DFT results

| Crystal | Symmetry | Case | Theory | Remark | Result | observed |
|---|---|---|---|---|---|---|
| tetragonal Mg2CdHg2Se5 | I-4m2 | - | B3LYP | - | calculated Eg^dir 1.709 eV | - |
| tetragonal copper zinc tin sulfide | I-42m | - | LDA | - | formation energy from the elements -0.60 eV per atom | Cu2ZnSnS4 (I-4): formation enthalpy -467.6 kJ/mol |
| Mn5Si3-type Zr5Si3 | P63/mcm | - | MACE-MPA-0 (machine-learned potential) | - | formation energy from the elements -0.81 eV per atom | formation enthalpy -146.7 kcal/mol (298 K) |
| YAl3O6 | R-3 | - | PBE | - | calculated band gap 5.13 eV | - |
| rhombohedral InAlSb2 | R3m | +2.25% [11-20]/[0001] shear strain | PBE | - | calculated band gap 0.17 eV | - |
| orthorhombic Ca3PbSe4 | Pmmm | - | r²SCAN | - | calculated band gap 2.23 eV | - |
| rhombohedral GeSi7 | R3 | - | r²SCAN | - | DOS near EF (about ±0.2 eV) 0.050 states/eV per atom | - |
| hexagonal WReS2Te2 | P-6m2 | - | optB88-vdW | - | DOS near EF (about ±0.2 eV) 0.311 states/eV per atom | - |
| cubic Zn4TeSe3 | P-43m | P = 2 GPa | PBE | without LO-TO splitting | highest Γ-point phonon frequency 205 cm-1 | - |
| rhombohedral Pt3Pd2Ni2 | R3m | - | MACE-MPA-0 (machine-learned potential) | - | formation energy from the elements 0.02 eV per atom | - |
| hexagonal CaCu5 | P6/mmm | +0.5% biaxial strain parallel to (11-20) | PBEsol | doubtful | lattice strain Δd/d0 of the (11-20) planes -0.507 % | - |
| tetragonal Ca2AlTaO6 | P4/mmm | - | LDA | doubtful | harmonic mean of the directional hole effective masses 1.166 m₀ | - |